Simulation summary

HSE06 with spin-orbit coupling where it matters, averaged at 300 K, over all directions run on calcium gallium nitride CaGa2N2 (R-3m) finished: mean hole mass in HSE06 = 0.41 mₑ
DFT (r2SCAN) run on Mn-Os-Al compound MnOsAl4 (P4/mmm) finished: energy of formation = -0.4 eV per atom
r²SCAN, from the optical spectrum run on Cu-Al-Sn compound Cu9Al3Sn (P-43m) finished: plasma energy of the free electrons = 3.97 eV
r²SCAN+rVV10 run on strontium copper tin telluride SrCu2Sn2Te4 (Cm) finished: static permittivity = 98
DFT (r2SCAN) run on copper tin phosphide Cu4SnP10 (R3m), temperature: 300 finished: lattice thermal conductivity in its best direction at 300 K by the Boltzmann equation in r2SCAN = 2.59 W/(m K), mean lattice thermal conductivity with one isotope of each element at 300 K by the Boltzmann equation in r2SCAN = 2.34 W/(m K), share of the heat-carrying phonons' scattering that is by four-phonon collisions at 300 K by the Boltzmann equation in r2SCAN = 16.7 %, free path beyond which half of the heat is carried at 300 K by the Boltzmann equation in r2SCAN = 8.6 nm, lattice thermal conductivity along a at 300 K by the Boltzmann equation in r2SCAN = 2.17 W/(m K), lattice thermal conductivity along b at 300 K by the Boltzmann equation in r2SCAN = 2.17 W/(m K)
DFT (r2SCAN) run on CsBaHfNbO6 (F-43m) finished: shear modulus = 96 GPa, Young's modulus = 242 GPa
Boltzmann equation in r²SCAN run on kesterite Ag2CdSnSe4, temperature: 300 finished: mean lattice thermal conductivity at 300 K by the Boltzmann equation in r2SCAN = 0.57 W/(m K), lattice thermal conductivity in its worst direction at 300 K by the Boltzmann equation in r2SCAN = 0.56 W/(m K), ratio of the best direction's lattice thermal conductivity to the worst's at 300 K by the Boltzmann equation in r2SCAN = 1.05, mean width of the phonons, as a share of their frequency, at 300 K by the Boltzmann equation in r2SCAN = 6.64 %, share of the lattice thermal conductivity that is tunnelling between modes at 300 K by the Boltzmann equation in r2SCAN = 19.71 %
DFT (r2SCAN) run on Hg-Cd-In compound Hg3Cd3In (I4mm) finished: volume = 24 Å³ per atom
perturbation theory (r²SCAN) run on HgP2 (Pna21), temperature: 300, bands: hse06, carriers: holes, doping: 19 finished: electronic permittivity, as AMSET was given it = 11.6
hybrid DFT (HSE06) run on CsGeCl3 (P21/c) finished: calculated least direct gap = 4.19 eV
hybrid DFT (HSE06) run on Cu2GeO3 (C222_1) finished: energy of formation = -1.0 eV per atom
DFT (r2SCAN) run on BeGaNS (R3m) finished: density = 4.10 g/cm³, energy above competing phases = 34 meV/atom, cohesive energy = 4.52 eV/atom
DFT (r2SCAN) run on PrNiZnAl3 (P-6m2) finished: density = 5.51 g/cm³, energy above competing phases = 63 meV/atom, states at Fermi level = 0.29 per eV per atom
DFT-PBEsol run on lithium copper silicide Li2CuSi2 (I4_1/amd) finished: net moment = 0.0 μB per atom
DFT (r2SCAN) run on Mg3N2 (Ia-3) finished: energy of formation = -0.9 eV per atom [expt.: formation enthalpy -462 kJ/mol (298 K, Kubaschewski thermochemical tables)]
DFT (r2SCAN) run on Ba3La(BO3)3 (R-3), temperature: 300 finished: lattice thermal conductivity along c at 300 K by the Boltzmann equation in r2SCAN = 0.94 W/(m K)
DFT (r2SCAN) run on delafossite CuInO2 (R-3m) finished: bulk modulus = 140 GPa
r²SCAN+rVV10 run on HgCdAsBr (Pmc21) finished: density = 6.36 g/cm³, energy above competing phases = 37 meV/atom, cohesive energy = 2.06 eV/atom
hybrid DFT (HSE06) run on lanthanum rhodium oxide LaRh3O6 (C2/m), temperature: 300 finished: lattice thermal conductivity in its best direction at 300 K by the Boltzmann equation in HSE06 = 36.29 W/(m K), mean lattice thermal conductivity with one isotope of each element at 300 K by the Boltzmann equation in HSE06 = 23.06 W/(m K), share of the heat-carrying phonons' scattering that is by four-phonon collisions at 300 K by the Boltzmann equation in HSE06 = 4.3 %, free path beyond which half of the heat is carried at 300 K by the Boltzmann equation in HSE06 = 31.8 nm, lattice thermal conductivity along a at 300 K by the Boltzmann equation in HSE06 = 36.28 W/(m K), lattice thermal conductivity along b at 300 K by the Boltzmann equation in HSE06 = 25.12 W/(m K)
DFT (r2SCAN) run on (11-20) Si5C6 surface (R-3c) finished: surface energy = 2.7 J/m²
DFT (r2SCAN) run on (001) germanium disulfide surface (P-4m2) finished: surface energy = 0.0 J/m²
Boltzmann equation in r²SCAN run on Pt2IrTeSe5 (P2/m) (remark: without scattering by electrons) finished: ratio of the lattice thermal conductivity in r2SCAN at 300 K in the best direction to that in the worst = 13.0, lattice thermal conductivity in r2SCAN at 300 K in the worst direction = 2.94 W/(m K), mean lattice thermal conductivity at 300 K by the Boltzmann equation in r2SCAN = 19.44 W/(m K)
hybrid DFT (HSE06) run on wolframite-type indium tantalate finished: energy of formation = -2.4 eV per atom
r²SCAN+U run on barium uranate (Pbcm) finished: density = 7.49 g/cm³, energy above competing phases = -71 meV/atom [expt.: density 7.56 g/cm³ (orthorhombic, 298 K)]